r²SCAN predicts that FeRu3Pt8 (C2/m) (remark: not the ground state; doubtful) has a volume of 14.7 Å³/atom.
SCAN+rVV10 predicts that Zr2CN4 (P-3m1) has a volume of 12.5 Å³/atom.
PBEsol predicts that InZn2AgSe4 (I-42m) (-1.5% biaxial strain in the (001) plane) has a volume of 24.4 Å³/atom.
PBEsol predicts that GaAl2N3 (P63mc) has a volume of 10.8 Å³/atom.
r²SCAN+D3(BJ) gives AlB2N3 (P-4m2) (+1% biaxial strain in the (001) plane) a volume of 7.3 Å³/atom.
r²SCAN+rVV10 predicts that L10 iron platinum (+1% uniaxial strain along [100]) has a volume of 13.9 Å³/atom. In the lab, unstrained FePt (P4/mmm) shows a volume of 13.70 Å³/atom (diffraction).
MACE-MPA-0 (machine-learned potential) predicts that titanium phosphide (TiP) (P-6m2) has a volume of 15.5 Å³/atom.
r²SCAN+D3(BJ)-ATM predicts that CdCu2SiS2Te2 (C2) (-1% uniaxial strain along [001]) has a volume of 22.9 Å³/atom.
SevenNet-0 (machine-learned potential) predicts that AlW2C (Cm) has a volume of 13.4 Å³/atom.
PBEsol gives Zn2Hg2BeTe5 (R3m) a volume of 29.3 Å³/atom.
HSEsol predicts that MgRh2 (Fd-3m) has a volume of 15.3 Å³/atom.
mBEEF predicts that Bi2Sr4O (I4mm) has a volume of 32.3 Å³/atom.
MACE-MPA-0 (machine-learned potential) gives ZnPdLuYO6 (R3) a volume of 12.3 Å³/atom.
SevenNet-0 (machine-learned potential) gives Cu3Au-type Ir3Ti (-1% biaxial strain in the (001) plane) a volume of 14.5 Å³/atom. As measured, unstrained Ir3Ti (Pm-3m) has a volume of 14.21 Å³/atom (diffraction).
MACE-MPA-0 (machine-learned potential) gives Hg2Cd2Mg2TeS5 (C2) (+1.5% uniaxial strain along [010]) a volume of 27.4 Å³/atom.
PBEsol predicts that Rb4TeSe (P4/mmm) has a volume of 45.9 Å³/atom.
GFN1-xTB (tight binding) gives SnGe2Si5 (P-42m) (-1% uniaxial strain along [001]) a volume of 23.5 Å³/atom.
PBEsol predicts that Cu2Te2S (C2/m) has a volume of 21.9 Å³/atom.
optB88-vdW predicts that MoTa4Nb3 (P4/mmm) has a volume of 17.8 Å³/atom.
HSE06 gives Y2ScNiCu2Al3 (Amm2) a volume of 18.2 Å³/atom.
HSE06 predicts that PbFr2Cl4 (I4/mmm) has a volume of 41.3 Å³/atom.
HSE06 predicts that Hf4RhZn (P4/mmm) (+1% biaxial strain in the (001) plane) has a volume of 19.5 Å³/atom.
rev-vdW-DF2 gives SrPtGe3 (I4mm) (at 5 GPa) a volume of 20.3 Å³/atom.
HSE06 gives Cs2HfCl6 (Fm-3m) a volume of 33.8 Å³/atom.